We ran r2SCAN on triclinic FeGeO3 (space group P-1) and found that its E_f is -1.60 eV atom⁻¹.
We ran r2SCAN on orthorhombic NbNiB (space group Cmcm) and found that its E_f is -0.59 eV atom⁻¹.
When cubic RuCuZn2 (space group Fm-3m) is calculated with r2SCAN, the E_f is -0.05 eV atom⁻¹.
When 2H-NbS2 is calculated with optB86b-vdW, the E_f is -1.14 eV atom⁻¹. When NbS2 (phase not stated) is measured, the formation enthalpy is -356 kJ/mol (298.15 K).
When hexagonal SrCuAs (space group P6_3/mmc) is calculated with HSE06, the E_f is -0.94 eV atom⁻¹.
We ran r2SCAN on tetragonal Fe3GeN (space group I4/mcm) (no spin) and found that its E_f is 0.24 eV atom⁻¹.
We ran r2SCAN+U on RbCr2F6 (space group P2/m) and found that its E_f is -2.93 eV atom⁻¹.
When KAlS2 (space group I-4m2) is calculated with PBE, the E_f is -1.23 eV atom⁻¹.
When trigonal Cu3PdTe2I3 (space group P3m1) is calculated with r2SCAN+rVV10, the E_f is -0.17 eV atom⁻¹.
We ran r2SCAN on trigonal ordered Rb0.5Na1.5ThF6 (space group P3) and found that its E_f is -3.83 eV atom⁻¹.
We ran PBE on SrCu3Mn4O12 (space group Im-3) and found that its E_f is -1.47 eV atom⁻¹.
When tetragonal Au2CrO4 (space group I4_1/amd) is calculated with r2SCAN+U, the E_f is -0.87 eV atom⁻¹.
When K6LaSb3 (space group Cmc21) is calculated with r2SCAN+rVV10, the E_f is -0.70 eV atom⁻¹.
We ran r2SCAN+U on triclinic V3Tc2F14 (space group P-1) and found that its E_f is -2.72 eV atom⁻¹.
We ran r2SCAN+rVV10 on tetragonal TlCu4Br5 (space group I-4) and found that its E_f is -0.39 eV atom⁻¹.
When orthorhombic BiTeI (space group Pnma) is calculated with r2SCAN+D3, the E_f is -0.38 eV atom⁻¹. In experiments on BiTeI (P3m1), the formation enthalpy is -82.58 kJ/mol (298 K, EMF data of Aliev and Babanly 2008).